At the r2SCAN meta-GGA level, the Ba-Ca-Sn compound BaCaSn in I4/mmm shows a volume per atom of 39.3 Å³ per atom.
According to r2SCAN+rVV10, K4BeAs2 (potassium beryllium arsenide) in R-3m has a volume per atom of 33.7 Å³ per atom. When it is measured, the volume is 34.33 Å³/atom (diffraction).
According to r2SCAN meta-GGA, Pr4S5F2 in C2/m has a volume per atom of 22.4 Å³ per atom.
According to r2SCANh, TlI (thallium iodide) in Cmcm has a volume per atom of 40.3 Å³ per atom. Measurements on TlI (Cmcm) find a volume of 38.86 Å³/atom (diffraction).
According to GGA-PBE, the Y-Fe-Os compound Y2Fe3Os in R-3m has a volume per atom of 16.6 Å³ per atom.
According to r2SCAN meta-GGA, Co2BeSi (cobalt beryllium silicide) in P2_1 has a volume per atom of 9.8 Å³ per atom.
According to r2SCAN+rVV10, FeIBrF in P4_2mc has a volume per atom of 24.5 Å³ per atom.
According to r2SCAN+U, KMnF5 (potassium manganese fluoride) in Immm has a volume per atom of 14.6 Å³ per atom.
According to r2SCAN meta-GGA, SrAgO2 in C2/m has a volume per atom of 15.5 Å³ per atom.
At the r2SCAN meta-GGA level, ScTaN2 (scandium tantalum nitride) in P6_3/mmc shows a volume per atom of 10.7 Å³ per atom.
According to r2SCAN meta-GGA, GdCu2O4 (gadolinium copper oxide) in C2/c has a volume per atom of 11.1 Å³ per atom.
According to r2SCAN meta-GGA, Sr4As4O5Se5 in C2 has a volume per atom of 22.7 Å³ per atom.